formula	space group	case	theory	remark	result	measured
W3MoSi8	C2/m	-1.5% biaxial strain in the (010) plane	PBEsol	-	volume 13 A^3/atom	-
S3Se5W4	P3m1	(0001) biaxial strain, ε = +2%	PBE	-	computed minimum direct band gap 1.003 eV	-
HfO2	P3121	+1.5% shear strain between [11-20] and [1-100]	HSE06@PBE	-	computed bandgap 6.0 eV	unstrained HfO2 (P21/c): band gap = 5.9 eV
MgIrAs2	R3m	at 1.5 GPa	PBE	-	electronic DOS in a window of about ±0.2 eV centered on the Fermi energy 0.527 states/eV per atom; ⟨vF⟩ 4.854 10⁵ m/s	-
HfZrTi2O8	Pmmm	+1% biaxial strain in the (001) plane	PBE	doubtful	effective mass of electrons 1.03 m₀	-
AgCu5I6	Pm	under uniaxial strain of +1.5% in the [010] direction	SevenNet-l3i5 (machine-learned potential)	-	volume 29 A^3/atom	-
BrCsI2Pb	Pmmm	input structure in space group P21/m	revPBE+D3	-	E_f -1.4 eV/atom	-
cubic BaMoO3	-	-	PBE	-	volume 14 A^3/atom	-
Bi2Ga4Se6Te3	-	atomically thin sheet	r2SCAN	-	electron work function 5.6 eV	-
Au2Ca3Hg2Sr3	Amm2	-	PBEsol	doubtful	electronic DOS in a window of about ±0.2 eV centered on the Fermi energy 0.560 states/eV per atom	-
3C-CSi	-	under uniaxial strain of -1.2% in the [001] direction	LDA	without LO-TO splitting	highest optical phonon frequency at Γ 805 cm⁻¹	unstrained CSi (3C (zinc blende), F-43m): highest zone-centre phonon = 797.5 cm⁻¹ (292 K, FTIR reflectance)
Mg2SnCdS4	P4/mmm	-	MACE-MPA-0 (machine-learned potential)	-	volume 21 A^3/atom	-
t-O2Zr	-	-	PBE	-	ρ_calc 5.905 g cm⁻³; average nearest-neighbour interatomic distance 2.080 angstrom; a-axis lattice constant 3.623 angstrom; lattice parameter c 5.280 angstrom; minimum nearest-neighbour distance for Zr 2.080 angstrom	density = 5.94 g/cm³ (tetragonal), a = 5.11 Å (tetragonal, face-centred fluorite-type cell)
GeO6Si2	C2	-	HSE06@PBE	-	computed minimum direct band gap 7.034 eV	-
AlCo	C2/m	nonmagnetic calculation	PBEsol	doubtful: it includes the strain energy of another functional's geometry	E − E(FM start) -0.83 meV per Co atom	-
Cd2PbSSe2	P-3m1	-	AM05	-	bulk modulus 65 GPa	-
BiTiO3	R-3c	-	HSE06	-	computed bandgap 0.0 eV	-
AlAs4GaIn2	P-4m2	-	r2SCAN	-	bulk modulus 66 GPa	-
Mg2SSe	P-4m2	-	AM05	-	E_f -1.3 eV/atom	-
HfZr	P-6m2	at 1.5 GPa	r2SCAN	-	electronic DOS in a window of about ±0.2 eV centered on the Fermi energy 0.750 states/eV per atom; ⟨vF⟩ 3.715 10⁵ m/s	-
GeSb4SnTe8	Cm	ε = +2% along [001], all other strain components zero	PBEsol0	doubtful: the step to a band edge, which was taken from another method's bands, may not hold here	computed minimum direct band gap 1.270 eV	-
cubic Cs3Sb	-	at 2 gigapascals	PBE	-	effective mass of electrons 0.35 m₀	-
rhombohedral MoS2	-	(0001) biaxial strain, ε = -1.5%	LDA	-	strain-induced change in total energy 7.301 meV/atom; avg. in-plane stress (+ = tension) -4.729 GPa	-
rock-salt NTi	-	(110) biaxial strain, ε = -1.5%	MEAM (force field)	-	volume 9 A^3/atom	unstrained NTi (Fm-3m): volume = 9.51 Å³/atom (diffraction)
AlB3N4	Imm2	at 0.5 gigapascals	PBE+D3(BJ)	-	longest Al bond length in the first coordination shell 1.697 angstrom; volumetric change -1.502 %	-
Al2CoCu	P-6m2	-	PBE	-	volume 13 A^3/atom	-
MoReS4	-	sheet, -3% biaxial strain in its plane	PBEsol	-	average nearest-neighbour interatomic distance 2.372 angstrom; separation of the outermost nuclei along the surface normal 3.374 angstrom; shortest S–neighbor distance in the first coordination shell 2.362 angstrom; longest S bond length in the first coordination shell 2.418 angstrom	-
TaTi	Cmmm	under uniaxial strain of -1.6% in the [100] direction	revPBE	-	computed bandgap 0.0 eV	-
Hf2TiNb3N6	P3m1	+3% uniaxial strain along [11-20], other dimensions held	LDA	-	average nearest-neighbour interatomic distance 2.171 angstrom; shortest Nb–neighbor distance in the first coordination shell 2.183 angstrom; longest Nb bond length in the first coordination shell 2.253 angstrom	-
Ca2F6KRb	Fm-3m	under uniaxial strain of +1% in the [001] direction	r2SCAN	-	effective mass of electrons 0.54 m₀	-
SC16 AlAs	-	-	PBEsol	-	computed minimum direct band gap 0.349 eV	AlAs (F-43m): smallest direct gap = 3.02 eV (298 K, at zone centre)
NaO4VZn	Cmcm	-	LAK	doubtful: it includes the strain energy of another functional's geometry	E_f -2.4 eV/atom	-